Computed values

Calculations on Nb2IrCu [P4/mmm] with MS2 (remark: doubtful) yield a mean Fermi velocity of 4.163 10⁵ m/s.
With hybrid DFT (HSE06), we obtain for BeCa₃N₂O [P4/mmm, #123] a computed band gap of 2.30 eV.
Calculations on InBN₂ [P4̄m2, #115] (under uniaxial strain of +3% in the [001] direction, other dimensions fixed) with LDA+SOC yield a computed smallest direct gap of 0.564 eV.
With DFT (PBEsol), we obtain for BiAg₂SbSe₄ [P2/m, #10] a shear modulus (Hill average) of 22.11 GPa, a Young's modulus (Hill average) of 60.00 GPa, a Poisson's ratio (Hill average) of 0.357, a longitudinal speed of sound in a polycrystal of 3.594 km/s, a transverse speed of sound in a polycrystal of 1.696 km/s and an elastic Debye temperature of 199.0 K.
With hybrid DFT (HSE06), we obtain for Sr₂GeO₄ [P2₁/m, #11] a computed band gap of 5.38 eV.
Calculations on Zn₃Ti [P4/mmm, #123] with HSEsol+SOC yield a volume of 14.5 Å³/atom. Experiment gives Zn3Ti (Pm-3m) a volume of 15.20 Å³/atom (diffraction).
With PET-OMat-S (machine-learned potential), we obtain for Pd₄HfLu₃ [Cm, #8] (remark: without LO-TO splitting) a top optical phonon of 154 cm-1.
Calculations on Li₂KCsTe₂ [P4mm, #99] with DFT (PBEsol) yield a computed band gap of 2.18 eV.
Calculations on Ga₂SiTe [I4̄2d, #122] with PBEsol+D3 yield a hole mass (harmonic mean over directions) of 0.139 m_e, a shear modulus (Hill average) of 32.27 GPa, a Young's modulus (Hill average) of 82.18 GPa, an elastic constant C11 of 88.94 GPa and an elastic constant C12 of 46.60 GPa.
With DFT-LDA, we obtain for Ca₂LiNaAsP [Pm, #6] (remark: doubtful: it includes the strain energy of another functional's geometry) an energy of formation of -0.93 eV/atom.
With DFT (PBEsol), we obtain for Ga₂In₂P₃Sb [R3m, #160] a bulk modulus of 65 GPa.
Calculations on wurtzite InAs [P63mc] (-1.5% biaxial strain in the (0001) plane) with LDA (VWN) yield a computed band gap of 0.00 eV. When InAs (wurtzite, P63mc) is measured, the band gap is 0.48 eV (nanostructure, 10 K, polarized photocurrent spectroscopy).
With optB88-vdW, we obtain for IrTi [Cmmm, #65] a density of states within about 0.4 eV of the Fermi level of 0.821 states/eV per atom.
With DFT-LDA, we obtain for Ta₂SrCa₃O₉ [P6₃/m, #176] (remark: doubtful: it includes the strain energy of another functional's geometry) an energy of formation of -3.36 eV/atom.
With hybrid DFT (HSE06), we obtain for AlGaCu₂O₄ [P3̄m1, #164] (at p = 12 GPa) a computed smallest direct gap of 3.815 eV.
With DFT (PBEsol), we obtain for SnMg₂GeO₆ [C2/m, #12] (remark: doubtful) a hole mass (harmonic mean over directions) of 1.955 m_e.
Calculations on AgInGeTe4 [I-4] with DFT (r2SCAN) (remark: doubtful) yield a mean electronic relative permittivity of 9.372 and a long-wavelength refractive index (mean over directions) of 3.061.
With DFT (r2SCAN), we obtain for CuAgZr₄ [I422, #97] a resistivity times mean free path, ρλ (along c) of 12.32 10⁻¹⁶ Ω m².
With DFT (PBEsol), we obtain for Ru₂ZrSc [Fm3̄m, #225] a density of states within about 0.2 eV of the Fermi level of 0.412 states/eV per atom, a mean Fermi velocity of 6.790 10⁵ m/s, a Drude plasma energy (mean over directions) of 5.827 eV and a resistivity times mean free path, ρλ (mean over directions) of 10.96 10⁻¹⁶ Ω m².
With optB86b-vdW, we obtain for MgAl2SnAs4 [I-42m] a hole mass (harmonic mean over directions) of 0.186 m_e.
Calculations on SnLa₂SrO₆ [R3̄, #148] (uniaxially strained by -4.5% along [112̄0]) with DFT (PBEsol) yield an energy relative to the unstrained cell of 14.09 meV/atom and a uniaxial stress, positive in tension of -6.148 GPa.
With DFT-LDA, we obtain for ZrSi₂C₃ [Imm2, #44] a computed smallest direct gap of 0.337 eV.
With DFT (r2SCAN), we obtain for RbKMgH4 [I4mm] (at 10 GPa) a computed band gap of 4.33 eV.
With vdW-DF-cx, we obtain for ZnMg₃O₄ [P6̄m2, #187] (under uniaxial strain of +3% in the [112̄0] direction, other dimensions fixed) an energy relative to the unstrained cell of 5.308 meV/atom and a uniaxial stress, positive in tension of 4.841 GPa.
Calculations on Y₂TeS [R3m, #160] with DFT (r2SCAN) yield an elastic constant C13 of 56.37 GPa, an elastic constant C33 of 145.0 GPa, an elastic constant C44 of 62.12 GPa, a Poisson's ratio (Hill average) of 0.244, a longitudinal speed of sound in a polycrystal of 5.081 km/s and a transverse speed of sound in a polycrystal of 2.956 km/s.
Calculations on MoTiW₂S₈ [Pmm2, #25] with DFT-LDA (remark: doubtful: it includes the strain energy of another functional's geometry) yield an energy of formation of -1.07 eV/atom.
Calculations on Ga₂Pt₂ScSr [P3̄m1, #164] with DFT (PBEsol) yield a density of states within about 0.2 eV of the Fermi level of 0.575 states/eV per atom, a shear modulus (Hill average) of 30.10 GPa, a Young's modulus (Hill average) of 80.90 GPa, an elastic constant C11 of 171.8 GPa, an elastic constant C12 of 101.8 GPa and an elastic constant C13 of 47.36 GPa.
With DFT (r2SCAN), we obtain for In₂Co₂Sr [I4/mmm, #139] a lowest optical phonon at the zone centre (negative if imaginary) of 105.0 cm⁻¹.
With DFT (r2SCAN), we obtain for PtYLiSi [F4̄3m, #216] a volume of 16.6 Å³/atom.
Calculations on B₂NP [P4̄m2, #115] (+1.6% equibiaxial strain in (001)) with DFT (PBEsol) (remark: doubtful: the gap is so narrow that the bands may be inverted) yield a mean electron mass of 0.25 m_e.
With DFT (r2SCAN), we obtain for Zn₅CdS₃Te₃ [P3m1, #156] a density of 5.103 g/cm³, a mean distance to the nearest neighbour of 2.455 Å, a lattice constant a of 4.104 Å, a lattice constant c of 20.49 Å and a mean distance from the Cd site to its 4 nearest neighbours of 2.684 Å.
Calculations on AlGaIn₃Sb₅ [R3m, #160] with DFT (r2SCAN) yield a lowest optical phonon at the zone centre (negative if imaginary) of 28.22 cm⁻¹, a mean lattice thermal conductivity at 300 K of 11.41 W/(m K), a lattice thermal conductivity across the c axis at 300 K of 13.02 W/(m K), a lattice thermal conductivity along the c axis at 300 K of 8.190 W/(m K) and a mean lattice thermal conductivity at 300 K with a single isotope of each element of 11.52 W/(m K).